Computed values

Ti5AlC2 in P-6m2, on the lattice of Zr5AlC2 | r2SCAN meta-GGA | density of states within about 0.2 eV of the Fermi energy 0.770 states/eV per atom
LiCo2P2 in I4/mmm | DFT-LDA | cell volume per atom 11.9 Å³/atom
Ba2CuO3 in Immm, +0.5% axial strain in the [001] direction | PET-MAD-S 1.6 (machine-learned potential) (remark: without LO-TO splitting) | highest Γ-point phonon frequency 448 1/cm
Hf3Pt2 in C2/m | HSEsol | calculated VBM–CBM gap 0.00 eV
ScAlIn in F-43m | optB88-vdW | lowest Γ-point phonon frequency excluding acoustic modes (imaginary reported as negative) 158.1 1/cm
In2SiSTe2 in P3m1 | HSE06 hybrid DFT | calculated VBM–CBM gap 0.00 eV
TlPS2Se2 in P1 | HSE06 hybrid DFT | cell volume per atom 28.1 Å³/atom
In2IClBr4 in P1 | DFT-LDA (remark: doubtful: it includes the strain energy of another functional's geometry) | formation energy -1.10 eV per atom
orthorhombic tridymite (SiO2) in C2221, at 4.5 GPa | DFT-LDA | cell volume per atom 11.6 Å³/atom [lab value: SiO2 (C2221) at ambient pressure: volume = 15.08 Å³/atom (diffraction)]
Ra2ZnTeO6 in Fm-3m | DFT-LDA | formation energy -2.22 eV per atom
CsRb2Au3Br6 in C2/m | r2SCAN meta-GGA | ρ_calc 3.646 g cm⁻³ | average distance from each atom to its closest neighbor 2.684 Å | a-axis length 9.829 Å | b lattice parameter 17.03 Å | unit cell dimension c 8.164 Å | cell angle beta (conventional cell) 113.6 deg
AuC2N3 in Cmcm, -1.2% biaxial strain in the (001) plane | r2SCAN+D3(BJ) (remark: without LO-TO splitting) | highest Γ-point phonon frequency 2438 1/cm
Pt2Zn5Au in I4/mmm | r2SCAN meta-GGA | ρ_calc 12.96 g cm⁻³ | average distance from each atom to its closest neighbor 2.657 Å | a-axis length 4.025 Å | unit cell dimension c 14.45 Å | Au–neighbour distance averaged over the 12 closest atoms 2.788 Å | Zn–neighbour distance averaged over the 12 closest atoms 2.760 Å
Lu5C in R-3m | r2SCAN meta-GGA | cell volume per atom 25.0 Å³/atom
LaNiGa3 in I-4m2 | DFT-LDA | cell volume per atom 17.7 Å³/atom
C54 TiGe2 in Fddd, biaxially strained by +1% in the (001) plane | r2SCAN+SOC | density of states within about 0.2 eV of the Fermi energy 0.332 states/eV per atom | strain energy 2.223 meV atom⁻¹ | direction-averaged in-plane stress σip (positive for tension) 2.267 GPa
Sn3MgO4 in Amm2, +3% shear deformation between [010] and [100] | optB88-vdW | calculated minimum direct band gap 2.152 eV
Ca6S5Se in C2/m, -2% axial strain in the [100] direction | r2SCAN meta-GGA (remark: without LO-TO splitting) | highest Γ-point phonon frequency 280 1/cm
Zr2CO in Pmma | BEEF-vdW | density of states within about 0.2 eV of the Fermi energy 0.284 states/eV per atom
Cu2SnTe3 in Imm2, +1.6% biaxial strain in the (001) plane | DFT (PBEsol) | cell volume per atom 28.3 Å³/atom
VCu3 in Pm-3m, using the VIr3 cell parameters | SCAN | total magnetic moment per atom 0.85 Bohr magnetons per atom
W8Al3B in P422 | HSE06 hybrid DFT | cell volume per atom 14.4 Å³/atom
CaMgO2 in P4/nmm | MACE-MPA-0+D3(BJ) (machine-learned potential) | formation energy -2.86 eV per atom
γ-TiCu in P4/nmm, +2.4% biaxial strain in the (100) plane, other dimensions held | DFT (PBEsol) | lowest Γ-point phonon frequency excluding acoustic modes (imaginary reported as negative) 168.7 1/cm